DFT results

formula, symmetry, system, theory, remark, result, expt.
AsCl3, "R-3, #148", P = 4 GPa, LDA, doubtful: it relaxed to a cell whose proportions differ from the given one's by over 8%, lowest optical phonon at the zone centre (negative if imaginary) 72.40 cm⁻¹, -
InScO3, "R3m, #160", -, GGA-PBEsol, -, theoretical band gap 2.22 eV, -
BeCu2ZrS4, "P1, #1", -, r²SCAN, -, electron effective mass 1.31 electron masses, -
RbHg2AlTe4, "I222, #23", -, rSCAN, -, theoretical band gap 1.44 eV, -
FeO4, "I-42m, #121", -, rev-vdW-DF2, -, volume 13.6 Å³ per atom, -
V5Pt, C2/m, -, PET-OMat-S (machine-learned potential), -, bulk modulus 199 GPa, -
Mg7NiO8, "P4/mmm, #123", -, rigid-ion Morse (force field), -, elastic constant C44 106.6 GPa; Poisson's ratio (Hill average) 0.250; longitudinal speed of sound in a polycrystal 8.910 km/s; transverse speed of sound in a polycrystal 5.142 km/s; elastic Debye temperature 803.0 K, -
AgZnAlSe3, "Cm, #8", "ordered, space group Cm, 57% unlike pairs", r²SCAN, -, electron effective mass 0.15 electron masses, -
Tl2NbBr2I4, I4/mmm, on the lattice of Cs2NbBr2I4, rVV10, -, density of states within about 0.2 eV of the Fermi level 1.069 states/eV per atom, -
C10H24Cu2N4O8, "P-1, #2", P = 2 GPa, r2SCAN+D4, not the ground state, volume 7.6 Å³ per atom, "C10H24Cu2N4O8 (P-1) at ambient pressure: volume 8.57 Å³/atom (123 K, diffraction)"
C4H6, "C2/m, #12", -, rVV10, -, electron effective mass 0.69 electron masses, -
Co2AuSn, "P4/mmm, #123", ε_biax = +2% in the (100) plane, PET-OMat-S (machine-learned potential), -, volume 15.0 Å³ per atom, -
Ba2AuAg3Ge4, "P-4m2, #115", P = 1.5 GPa, GGA-PBEsol, -, density of states within about 0.2 eV of the Fermi level 0.472 states/eV per atom, -
LiZrNiIn, "P-43m, #215", -, HISS+SOC, doubtful: it includes the strain energy of another functional's geometry, energy relative to the F-43m order 207.7 meV/atom, -
Cu6SnMoS8, "F-43m, #216", shear strain of +5.4% between the [110] and [001] directions, HSE06, -, theoretical band gap 1.69 eV, -
Mn3Pt, "Pm-3n, #223", -, GGA-PBEsol, -, formation energy 0.03 eV per atom, -